Computed values

According to r²SCAN+D4, trigonal BiTeI [P3m1, #156] has a magnetization M of 0.0 μB per atom.
At the PBE level, a hexagonal intermetallic LiPt(0001) slab [P6$_3$/mmc, #194] (another termination) shows a surface energy γ of 1.4 J/m^2.
At the r²SCAN+U level, crednerite CuMnO$_2$ shows a mean atomic volume of 12 A^3/atom. When it is measured, the volume is 11.38 Å³/atom (diffraction).
According to our DFT code (PBEsol), Si: the Si(001) surface with 2 B, 1 Si and 3 H added, structure 2eefa8 has an energy relative to the starting structure of -6.47 eV.
At the VASP (PBEsol, Makov-Payne) level, threefold F beside Ge in ZrO2 at Δμ(O) = −3.7 eV (remark: Fermi level 2 eV below the conduction edge) shows a formation energy E$_f$ of 0.477 eV.
At the r²SCAN, of the electrons alone, at long wavelengths level, orthorhombic Lu$_2$HfO$_5$ (lutetium hafnium oxide) [Imm2, #44] shows a RI of 2.017 and a birefringence of 0.009.
According to r2SCAN, high-temperature monoclinic BiPO$_4$ has a ρ of 6.19 g/cc, a signed distance to the hull of all other phases (positive above) of -90 meV atom⁻¹ and an energy of cohesion of 4.93 eV per atom. Experiment gives BiPO4 (P21/m) a density of 6.323 g/cm³.
At the r2SCAN level, Sr4P6N12Se [I-43m] shows a formation energy per atom of -1.1 eV per atom.
According to r2SCAN, rhombohedral LaLuAl$_2$O$_6$ (lanthanum lutetium aluminum oxide) [R3, #146] has a ρ of 7.32 g/cc, a signed distance to the hull of all other phases (positive above) of 58 meV atom⁻¹ and an energy of cohesion of 6.81 eV per atom.
According to r2SCAN, orthorhombic CsPO$_3$ [Pnma, #62] has a magnetization M of 0.0 μB per atom.
At the DFT code (r²SCAN, Freysoldt) level, threefold vacancy beside Sr in polar HfO2 at Δμ(O) = −4.5 eV shows a trap depth E$_t$ for the first electron of 1.47 eV, an optical detrapping energy of the first captured electron of 2.50 eV, a U_eff of 0.654 eV and a binding energy of 2.52 eV.
At the PBE level, cubic Y$_3$InN (yttrium indium nitride) [Pm-3m, #221] shows a mean atomic volume of 22 A^3/atom.
At the r2SCAN level, tetragonal RaCeN$_2$ (radium cerium nitride) [P4/nmm, #129] shows a magnetization M of 0.0 μB per atom.
According to PBE, a CsCl-type YAu(110) slab has a vacuum work function of 3.3 eV.
At the PBE level, a L21 Ru$_2$VSi(111) slab shows a surface energy γ of 2.3 J/m^2.
At the r2SCAN level, trigonal Hg$_2$Ti$_5$N$_4$ (mercury titanium nitride) [P-3m1, #164] shows a mean atomic volume of 12 A^3/atom.